{"compound": "trigonal FeBr2", "space_group": "P-3m1, No. 164", "method": "r2SCAN+U+rVV10", "remark": "in its own antiferromagnetic order", "net magnetic moment [μB per atom]": 0.00, "experiment": "saturation moment per atom 1.416 μB (in a saturating field, 4.2 K, magnetization above the metamagnetic transition at 3.15 T)"}
{"compound": "CsSc(SeO3)2", "space_group": "Pnma", "method": "r²SCAN", "lattice constant a [Å]": 17.629, "lattice constant b [Å]": 5.629, "lattice constant c [Å]": 7.015, "experiment": "a = 17.48, b = 5.604, c = 6.992 Å (298 K, diffraction, on the paper's own axes)"}
{"compound": "orthorhombic BaFeF4", "space_group": "Cmc21, No. 36", "method": "r2SCANh", "spin moment of Fe [μB]": 3.40, "experiment": "ordered moment 4.1 μB (for Fe, 4.2 K)"}
{"compound": "1T-TiTe2", "method": "GGA-PBE", "volume [Å³ per atom]": 28.6, "experiment": "volume 26.76 Å³/atom (diffraction)"}
{"compound": "double perovskite Ba2NiWO6", "method": "r2SCAN+U", "lattice constant a [Å]": 8.087, "experiment": "a = 8.064 Å (diffraction)"}
{"compound": "cubic BSb", "method": "AM05", "volume [Å³ per atom]": 17.8}
{"compound": "LuMnO3", "space_group": "P63cm", "method": "HSE06+D3", "lattice constant a [Å]": 5.991, "lattice constant c [Å]": 11.309, "experiment": "a = 6.032, c = 11.358 Å (hexagonal, powder, XRD Rietveld refinement)"}
{"compound": "monoclinic RbInS2", "space_group": "C2/c, No. 15", "method": "BEEF-vdW", "volume [Å³ per atom]": 31.7, "experiment": "volume 29.33 Å³/atom (diffraction)"}
{"compound": "marshite (CuI)", "method": "HSE", "Debye temperature [K]": 176, "experiment": "Debye temperature 181 K (zincblende)"}
{"compound": "spinel ZnCo2O4", "system": "at the r2SCAN+U geometry", "method": "r2SCAN+U's gap plus its shift to 300 K, by r2SCAN's harmonic phonons, and in part a learned potential's expansion of a structure that it relaxed and DFT didn't", "computed band gap [eV]": 2.33, "experiment": "ZnCo2O4 (Fd-3m): band gap 1.3 eV (film, x-ray photoemission and absorption with optical spectroscopy)"}
{"compound": "Cs2SnI6 double perovskite", "method": "r2SCAN+D4", "highest phonon at Γ with LO-TO splitting [cm⁻¹]": 175}
{"compound": "tetragonal Na3SbS4", "space_group": "P-421c, No. 114", "method": "RPBE", "remark": "the highest polar mode's", "TO phonon at Γ [cm⁻¹]": 369}
{"compound": "Li4GeS4", "space_group": "Pnma", "method": "vdW-DF2", "volume [Å³ per atom]": 19.7, "experiment": "volume 18.59 Å³/atom (diffraction)"}
{"compound": "rhombohedral CoTiO3", "space_group": "R-3, No. 148", "method": "BEEF-vdW", "lattice constant a [Å]": 5.103, "lattice constant c [Å]": 14.053, "experiment": "a = 5.066, c = 13.918 Å (ilmenite type, 298 K, X-ray diffraction)"}
{"compound": "LaRhO3", "space_group": "Pnma", "method": "BLYP", "lattice constant a [Å]": 5.927, "lattice constant b [Å]": 8.031, "lattice constant c [Å]": 5.610, "experiment": "a = 3.94 Å (perovskite, only a listed, on the paper's own axes)"}
{"compound": "orthorhombic LaFeO3", "space_group": "Pnma", "method": "r2SCAN+U", "lattice constant a [Å]": 5.588, "lattice constant b [Å]": 7.869, "lattice constant c [Å]": 5.557, "experiment": "a = 5.555, b = 5.56, c = 7.851 Å (orthorhombic perovskite, 300 K, Pbnm setting, powder XRD, on the paper's own axes)"}